Crystal & Symmetry & Method & Remark & Result & observed \\
\hline
Ba1 C1 O3 & R32 & HSE06 hybrid DFT & - & atomic volume 17.0 Å³/atom & Ba1 C1 O3 (Pnma): volume 15.19 Å³/atom (diffraction) \\
LuInOSe2 & P4/nmm & DFT (PBEsol) & - & B$_{0}$ 80 GPa & - \\
VGa & Cmmm & vdW-DF-cx & without LO-TO splitting & highest phonon wavenumber at q = 0 (without LO–TO splitting) 284 1/cm & - \\
Ag1 Sb1 Sn1 & I4mm & r2SCAN+SOC & - & D(E) averaged from about 0.2 eV below to about 0.2 eV above E$_{F}$ 0.456 states/eV per atom & - \\